First-principles data

AgAl3Y2Zn4 (No. 21), Mg dopant on a Zn site (site 2 of 3), sublattice concentration 1/12 / DFT (r2SCAN) / lattice parameter a 5.885 Å / unit-cell edge length b 5.911 Å / unit-cell edge length c 10.85 Å / average of the 4 shortest interatomic distances from the doping site 2.656 Å / change in average atomic volume 1.575 %
AsNiSb (No. 31), (110) facet, 8.9 Å thick film / SCAN+rVV10 / workfunction 4.77 eV
As4Ga4InSb (No. 44), (100) facet, 8.3 Å thick film / DFT (r2SCAN) / ionization potential 4.95 eV
FeCo2Ga (Fm-3m), Ti substituting for Ga, 1 in 8 / MACE-MPA-0 (machine-learned potential) / ΔE_sub 0.06 eV
C7Hf3NbTa3 (No. 1), B dopant on a C site (site 4 of 7), sublattice concentration 1/14 / DFT (PBEsol) / mean density of states in a window of roughly ±0.4 eV centred on EF 0.267 states/eV per atom
ScAuAg (I4mm), (110) surface, 5.0 Å film / PET-OMat-S (machine-learned potential) / surface formation energy 1.00 J/m2
MgSe3TeZn3 (No. 156), (11-20) facet, 10.3 Å thick film / DFT (r2SCAN) / surface formation energy 0.34 J/m2
tetradymite-type Sb2SeTe2 (No. 166), Ti dopant on a Sb site, sublattice concentration 1/14 / HSE06+D3(BJ) (remark: doubtful) / theoretical width of the largest electronic gap close to EF 0.393 eV / total magnetic moment per cell 1 μB; vs experiment: undoped Sb2SeTe2 (R-3m): band gap 0.34 eV (296 K, optical transmission)
Np (No. 129) / WC / mean density of states in a window of roughly ±0.2 eV centred on EF 2.124 states/eV per atom
GaMg5Sn (No. 123), In dopant on a Ga site, sublattice concentration 1/8 / DFT (PBEsol) / ΔE_sub 0.34 eV
MnO7Si2Sr2 (No. 113), neutral Sr antisite on the Mn site, 48-atom supercell, referenced to the pure elements / DFT (PBEsol) / formation energy E_f -2.59 eV
delafossite CuLaO2 (No. 166) / PBEsol0 / median energy of optical transitions 9.119 eV